First-principles data

BiS2 (space group C2/m), temperature: 300; HSE06+D3; BTE-predicted c-direction phonon thermal conductivity κ$_{ph}$ at 300 K in HSE06 1.31 W/m-K
C14 Laves phase TmRu$_2$; linear response in r²SCAN; electron-phonon mass enhancement parameter λ 0.92
HfZr$_2$C$_2$ (space group C2/c); Eliashberg theory (on r²SCAN's linear response, with PBEsol's spin-orbit correction); Sommerfeld constant from r2SCAN with any spin-orbit coupling correction included 7.93 mJ/(mol K²); anisotropic Eliashberg Tc with the r2SCAN functional (incl. SOC correction, if any) 0.6 K; electron-phonon mass enhancement parameter λ 0.38; superconducting T$_c$ within the isotropic approximation to Eliashberg theory 0.3 K; clean-limit London penetration depth 63 nm; coherence length ξ of the defect-free superconductor from r2SCAN, with any correction for spin-orbit interaction 1211 nm
NdPt3B (space group P4mm); DFT (r2SCAN); room-temperature resistivity 8.3 uOhm cm
Tm$_5$Ni$_2$Pd (space group I4/mcm); DFT (r2SCAN) (remark: 4f moments left out); magnetic moment per atom 0.00 Bohr magnetons per atom
AgCd$_2$AlS$_4$ (space group I$\bar{4}$2m); hybrid DFT (HSE06); calculated direct band gap 2.49 eV; calculated band gap including spin-orbit coupling 2.45 eV; crystallographic density D$_x$ 4.32 g/cm³; energy above the lowest-energy combination of other phases 0 meV per atom
Cu2MgGeTe4 (space group I-42m); r²SCAN's bands fitted to HSE06's (with spin-orbit coupling); HSE06 band gap of the underlying bands, including spin–orbit coupling 0.79 eV
GeSiSe$_3$ (space group P2$_1$/c); DFT (r2SCAN); clamped-ion dielectric permittivity ε(∞) 7.68
Sc3Au4Ga7 (space group C2/m); DFT (PBEsol); G-modulus 38 GPa; Young's modulus 102 GPa
LaSc$_3$Te$_6$ (space group P2$_1$/m), (10$\bar{2}$)-oriented surface; DFT (r2SCAN) (remark: perhaps lowered by a distortion); γ$_{surf}$ 0.47 J m⁻²
Sc$_2$GaC MAX phase; r²SCAN, from the Fermi surface; average unscreened plasma frequency 3.69 eV
Na5Mn3Sb2O10 (space group P1); r²SCAN+U, with PBEsol+U's ε∞; low-frequency dielectric constant 16.9
tetragonal copper chromite (space group I4$_1$/amd); r²SCAN+U; G-modulus 83 GPa; Young's modulus 216 GPa
RaSrTi$_2$O$_6$ (space group I4mm); r²SCAN+rVV10; atomic volume 12.7 Å³ per atom
BaCr$_2$O$_4$ (space group Pmmn), double counting: following, kelvin: 600; r²SCAN+DMFT at 600 K; spectral weight on magnetic ions normalised to the total at the poorer edge of the DMFT energy gap, assigned 0 if there is no gap or a broad band sets it 80 %
InPS$_4$ (space group I$\bar{4}$); hybrid DFT (HSE06); atomic volume 25.4 Å³ per atom; vs experimental value: volume = 23.87 Å³/atom (diffraction)